Computed values

Formula, Method, Volume [Å³/atom], lab value
fluorite EuF2, "r2SCAN, at 300 K with vibrations", 17, volume = 16.23 Å³/atom (diffraction)